According to PET-OMAD-S (machine-learned potential), Ca6S5Te (C2/m) (remark: without LO-TO splitting) has an ω_max(Γ) of 275 cm-1. At the DFT-r2SCAN level, KAgC2 (P4/mmm) (-0.75% biaxial strain in the (110) plane) (remark: without LO-TO splitting) shows an ω_max(Γ) of 2035 cm-1. As measured, unstrained KAgC2 (P4/mmm) has a highest zone-centre phonon of 1963 cm⁻¹ (Raman). According to EAM (force field), Mo2Ag2Cu (I4mm) (+2.4% uniaxial strain along [001]) (remark: doubtful: it relaxed to a cell whose proportions differ from the given one's by over 8%; without LO-TO splitting) has an ω_max(Γ) of 200 cm-1. At the DFT-r2SCAN level, Mg2PdAg (P4/mmm) (remark: without LO-TO splitting) shows an ω_max(Γ) of 286 cm-1. According to PET-OMat-S (machine-learned potential), MoV2N (C2/m) (remark: without LO-TO splitting) has an ω_max(Γ) of 693 cm-1. At the optPBE-vdW level, HgZnSSe (R3m) (remark: without LO-TO splitting) shows an ω_max(Γ) of 271 cm-1. At the DFT-r2SCAN level, Cd2HgSe3 (Cc) (+1.5% biaxial strain in the (001) plane, other dimensions held) (remark: without LO-TO splitting) shows an ω_max(Γ) of 177 cm-1. At the DFT-r2SCAN level, YScO3 (R3c) (remark: without LO-TO splitting) shows an ω_max(Γ) of 646 cm-1. At the r2SCAN+rVV10 level, ScInSb2S6 (R3m) (+1.5% biaxial strain in the (0001) plane) (remark: without LO-TO splitting) shows an ω_max(Γ) of 324 cm-1. At the DFT-HSE06 level, L21 InLaAg2 (remark: without LO-TO splitting) shows an ω_max(Γ) of 134 cm-1. At the DFT-PBEsol level, K2ThPbSeS3 (Pm) (remark: without LO-TO splitting) shows an ω_max(Γ) of 272 cm-1. At the DFT-r2SCAN level, Ag2Cu2TiTe4 (I-42m) ((001) in-plane biaxial strain of +1.5%) (remark: without LO-TO splitting) shows an ω_max(Γ) of 271 cm-1. According to MACE-MPA-0 (machine-learned potential), NbIrGe (P-6m2) (remark: without LO-TO splitting) has an ω_max(Γ) of 226 cm-1. At the DFT-PBEsol level, GaAl2As3 (I-4m2) ((110) in-plane biaxial strain of -2.4%) (remark: without LO-TO splitting) shows an ω_max(Γ) of 388 cm-1. According to SevenNet-l3i5 (machine-learned potential), SrPdF6 (Fm-3m) (remark: without LO-TO splitting) has an ω_max(Γ) of 648 cm-1. At the CHGNet 0.3.0 (machine-learned potential) level, stannite Cu2ZnGeS4 (I-42m) (remark: without LO-TO splitting) shows an ω_max(Γ) of 267 cm-1.